Calculated properties

Calculations on Al2NP (P-4m2) with PBE+D3(BJ) yield a near-Fermi-level density of states (DOS, window half-width ≈ 0.2 eV) of 0.092 states/eV per atom, a Voigt–Reuss–Hill shear modulus of 64.19 GPa, an isotropic Young's modulus in the Voigt–Reuss–Hill (VRH) scheme of 163.9 GPa, an elastic stiffness constant C11 of 206.1 GPa, an elastic stiffness constant C12 of 65.61 GPa and an elastic stiffness constant C13 of 99.02 GPa. With rSCAN, we obtain for CaAgGe (No. 189) (+1% (0001) biaxial strain) a near-Fermi-level density of states (DOS, window half-width ≈ 0.2 eV) of 0.530 states/eV per atom, a strain energy of 1.511 meV atom⁻¹ and an average in-plane stress (tensile positive) of 1.004 GPa. With PBE, we obtain for HfTaC2 (P4/mmm) a near-Fermi-level density of states (DOS, window half-width ≈ 0.2 eV) of 0.272 states/eV per atom, a Voigt–Reuss–Hill shear modulus of 210.6 GPa, an isotropic Young's modulus in the Voigt–Reuss–Hill (VRH) scheme of 506.0 GPa, an elastic stiffness constant C11 of 547.8 GPa, an elastic stiffness constant C12 of 179.6 GPa and an elastic stiffness constant C13 of 112.9 GPa. Measurements on HfTaC2 (alloy, Fm-3m) find a Young's modulus of 523.8 GPa. With r2SCAN, we obtain for ReMoO6 (No. 99) (ε_[100] = +2%, uniaxial) a near-Fermi-level density of states (DOS, window half-width ≈ 0.2 eV) of 0.167 states/eV per atom.